Ta2Se8I (I422): theory against experiment

Band gap: calculated: r2SCAN meta-GGA 0.00 eV; HSE06 hybrid DFT 0.00 eV; DFT (PBEsol) 0.00 eV; r²SCAN+rVV10 0.00 eV; PW91 0.00 eV; TPSS 0.00 eV; DFT (PBE) 0.00 eV | experiment: 0.26 eV (Peierls (CDW) gap 2Δ, below the Peierls transition, resistivity); 0.25 eV (optical gap, charge density wave state, full gap 2Delta, optical conductivity)
Lattice constant a: calculated: DFT (PBE) 9.788 Å; DFT (PBEsol) 9.418 Å | experiment: 9.531 Å (295 K); 9.59 Å (high-temperature tetragonal chain structure, diffraction); 9.532 Å
C44: calculated: r²SCAN+rVV10 2.4 GPa | experiment: 1.4 GPa (single crystal, near the Peierls transition temperature range (260 K), ultrasonic)
Plasma energy: calculated: r²SCAN+rVV10 1.4 eV | experiment: 1.2 eV (along c)
Lattice constant c: calculated: DFT (PBEsol) 12.75 Å; DFT (PBE) 12.98 Å | experiment: 12.824 Å (295 K); 12.797 Å (powder X-ray diffraction); 12.761 Å